With revTPSS, we obtain for orthorhombic HgCuSBr (Pmma) (biaxially strained by +1% in the (100) plane) a computed lowest direct band-gap energy E_dir of 0.600 eV.
Calculations on trigonal BeCdSeTe (P3m1) with HSE06+D3(BJ) yield a computed lowest direct band-gap energy E_dir of 1.226 eV.
With PBE, we obtain for Hg2PF (R3m) a V/N of 24.7 Å3/atom.
With LDA, we obtain for rhombohedral B2NP (R3m) (biaxially strained by -2.4% in the (0001) plane) a strain along the (0001) plane normal of 0.751 %.
With PET-OMat-S (machine-learned potential), we obtain for hexagonal Co3ZrP2 (P6/mmm) a compression modulus of 198 GPa.
With PBEsol, we obtain for tetragonal ordered Hf0.5Ti0.5O2 (P-4m2) a heat of formation of -3.21 eV per atom. When HfTiO4 (orthorhombic alpha-PbO2 type, disordered, Pbcn) is measured, the formation enthalpy is -2034 kJ/mol (powder, 298 K, oxide-melt solution calorimetry with tabulated oxide enthalpies).
Calculations on trigonal ZrSiC2 (P3m1) with PBE yield a V/N of 13.4 Å3/atom.
With PBE, we obtain for BaSrZrTiO6 (Pmmm) (-1.6% uniaxial strain along [010]) a V/N of 13.6 Å3/atom.
Calculations on tetragonal ordered Cd0.8Zn0.2Se (I-4m2) with r2SCAN yield a cell length a of 4.257 Å, a c of 30.44 Å, a D_calc of 5.478 g cm⁻³ and a mean distance to the closest neighbouring atom of 2.602 Å.
With r2SCAN, we obtain for TaVWN3 (Amm2) an average DOS within approximately ±0.2 eV of the Fermi level of 0.414 states/eV per atom.
With LDA, we obtain for monoclinic ordered GaP0.5Sb0.5 (Cm) (at the lattice parameters of In2PSb) a mean distance to the closest neighbouring atom of 2.554 Å and a mean first-shell distance at the Ga site of 2.791 Å.
Calculations on trigonal Mo3TiCN3 (P3m1) with vdW-DF-cx yield a heat of formation of -1.03 eV per atom.